DFT results

molybdenum(V) fluoride (MoF5) [C2/m]
functional: r²SCAN+rVV10
net magnetization: 0.00 μB per atom

EuIrGe3 [I4mm]
functional: revPBE
remark: in its own antiferromagnetic order
net magnetization: 0.00 μB per atom
experimental value: saturation moment per atom = 1.4 μB (single crystal, in a saturating field, high-field magnetization)

EuIn2As2 [P63/mmc]
functional: r²SCAN+D3
net magnetization: 1.40 μB per atom
experimental value: saturation moment per atom = 1.4 μB (hexagonal, single crystal, in a saturating field, 5 K, SQUID magnetisation)

B2 YRh
functional: DFT-LDA
net magnetization: 0.00 μB per atom